Calculations on inverse Heusler Mn2NiGa in F-43m with HSE (remark: without LO-TO splitting) yield a highest phonon wavenumber at q = 0 (without LO–TO splitting) of 261 cm⁻¹. With GGA-PBEsol, we obtain for ScInGaAl in Pmmm a density of states N(E) averaged over approximately EF ± 0.2 eV of 0.428 states/eV per atom. Calculations on delta-GaSe (+2% [11̄00] uniaxial strain, lateral dimensions fixed) with r2SCAN0 yield a theoretical minimum direct energy gap of 2.505 eV. Measurements on GaSe (P63mc) find a band gap of 3.0 eV (film, 2 layers, 77 K, scanning tunnelling spectroscopy). Calculations on B20 MnSi (ε_biax = +2.25% in the (001) plane) with HSE (remark: doubtful) yield an elastic strain energy of 9.223 meV/atom and an average of the two in-plane principal stresses (tension taken as positive) of 4.024 GPa. With r²SCAN, we obtain for ZnGa2SiN4 in Pmm2 a volume of 11 Å3/atom. Calculations on HfTeF₂ in R3m with GGA-PBEsol yield a volume of 16 Å3/atom. With r²SCAN, we obtain for CrS₂ in Pa3̄ (remark: without LO-TO splitting) a highest phonon wavenumber at q = 0 (without LO–TO splitting) of 336 cm⁻¹. Calculations on LaH₂Br in R3̄m with HSE06+D3 yield a theoretical band-gap energy of 3.2 eV. Calculations on SrO₂ in C2/c with AM05 yield a volume of 15 Å3/atom. In the lab, SrO2 (I4/mmm) shows a volume of 13.76 Å³/atom (diffraction). With PET-OMAD-S (machine-learned potential), we obtain for ordered Sn₀.₄₃₇₅Ge₀.₅₆₂₅ in P3m1 a B0 of 50 GPa. Calculations on AgCu in Pm-3m with SCAN yield a density of states N(E) averaged over approximately EF ± 0.2 eV of 0.276 states/eV per atom and an average vF of 13.11 10⁵ m/s. With MACE-MPA-0 (machine-learned potential), we obtain for PdAgO₂ in Pmmm (ε_biax = -1% in the (001) plane) a volume of 14 Å3/atom. With SCAN, we obtain for ordered In₀.₇₅Ga₀.₂₅P₀.₅Sb₀.₅ in C2 a theoretical band-gap energy of 0.3 eV. Calculations on RbZnAs in P6₃/mmc with r²SCAN yield an average electron effective mass of 0.08 mₑ. Calculations on In4NAs3 in Amm2 with HSE yield a volume of 25 Å3/atom. Calculations on Cs₂Pt₃Te₄ in Fmmm with GGA-PBEsol yield a B0 of 18 GPa. Calculations on Cd5Hg2S6Se in Imm2 (+1% uniaxial strain along [100]) with HSE (remark: without LO-TO splitting) yield a highest phonon wavenumber at q = 0 (without LO–TO splitting) of 287 cm⁻¹. With HISS, we obtain for Fe₂CoGe in P4/mmm a theoretical band-gap energy of 0.0 eV. With MACE-MPA-0 (machine-learned potential), we obtain for Zr3HfAl8 in P3m1 a lowest q = 0 optical phonon frequency ν_opt (minus sign if imaginary) of 90.96 cm⁻¹. With HSE, we obtain for CoRh2Au in I-4m2 a theoretical band-gap energy of 0.0 eV. Calculations on ordered Hg₀.₂₅Mg₀.₇₅S₀.₇₅Te₀.₂₅ in R3m with r²SCAN yield an E_f of -1.2 eV/atom. Calculations on Sn₃Si₂C₃ in Fmm2 with WC (remark: doubtful: it includes the strain energy of another functional's geometry) yield an E_f of 0.6 eV/atom. Calculations on VPd in P2/m with LDA yield a theoretical band-gap energy of 0.0 eV. Calculations on MgCdSTe in R3m (-1% biaxial strain in the (0001) plane) with MS1 yield an elastic strain energy of 1.711 meV/atom and an average of the two in-plane principal stresses (tension taken as positive) of -0.896 GPa.